DFT results

Calculations on ScZrN (P-6m2) (+1.5% biaxial strain in the (11-20) plane) with r2SCAN+SOC yield a volume of 16.3 Å³/atom.
Experiment gives GeS (Pnma) a volume of 20.48 Å³/atom (diffraction). Calculations on orthorhombic GeS with optB88-vdW yield a volume of 22.1 Å³/atom.